First-principles data

| Compound | Space group | Theory | Calculated band-gap energy [eV] | lab value |
|---|---|---|---|---|
| Pb2GeTeSe2 | P3m1 | r2SCAN+rVV10 | 0.7 | - |
| strontium metaniobate | #225 | HSE06 hybrid DFT | 2.8 | SrNb2O6 (P21/c): band gap 4.18 eV (powder, UV-vis diffuse reflectance absorption edge) |
| Cd3BeS4 | I-42m | DD-RSH-CAM with spin-orbit coupling | 3.3 | - |
| La2ZnPdO6 | #148 | HSE06 hybrid DFT | 3.2 | - |